Simulation summary

crystal; space group; system; observed; method; remark; result
In2GaAlO6; P-6m2; at 10 GPa; -; DFT (r2SCAN); without LO-TO splitting; highest-frequency Γ mode without LO–TO splitting 797 cm⁻¹
wurtzite zinc(II) oxide; -; (10-10)-plane biaxial strain: +0.8%; -; DFT (PBEsol); -; "E(ε) − E(0) 0.542 meV/atom; half-trace of the in-plane stress tensor (compression negative) 1.460 GPa"
KAgF6; #166; at p = 1.5 GPa; -; DFT (r2SCAN); -; static dielectric constant 4.8
Y3Ge2; R-3m; -; -; HSE06+D3(BJ); -; lowest zone-center optical phonon frequency (negative if imaginary) 72.39 cm⁻¹
Al4BN5; #160; -; -; DFT (PBEsol); -; lowest zone-center optical phonon frequency (negative if imaginary) 129.0 cm⁻¹
ZnTiF6; Fm-3m; +3% biaxial strain in the (001) plane, other dimensions held; -; DFT (PBEsol); -; "lowest zone-center optical phonon frequency (negative if imaginary) 64.87 cm⁻¹; one-third of the trace of the high-frequency dielectric tensor 2.476; n_avg (long-wavelength limit, mean over directions) 1.574; birefringence Δn (n_e − n_o) -0.004"
AuSbO2; P21/m; -; -; DFT (r2SCAN); -; static dielectric constant 22.6
CoIrSb2Te2; P21; -; -; hybrid DFT (HSE06); -; "maximum zone-centre vibrational frequency of the computational cell 259.0 cm⁻¹; enthalpy of mixing ΔH_mix from the P213 end members IrSbTe and CoSbTe 8.462 meV/atom"
A15 V3Pb; #223; -; -; BLYP; -; enthalpy of formation 0.37 eV/atom
Cs2SnCl4I2; #139; -; -; DFT (r2SCAN); -; volume per atom 36.8 Å3/atom
α-Sr2VO4; #139; -; highest zone-centre phonon = 605 cm⁻¹ (polycrystal, 280 K, Lorentz fit to infrared reflectivity); DFT (PBEsol); without LO-TO splitting; highest-frequency Γ mode without LO–TO splitting 575 cm⁻¹
Cd2SSe; I-42d; -; -; PET-OMat-S (machine-learned potential); without LO-TO splitting; highest-frequency Γ mode without LO–TO splitting 259 cm⁻¹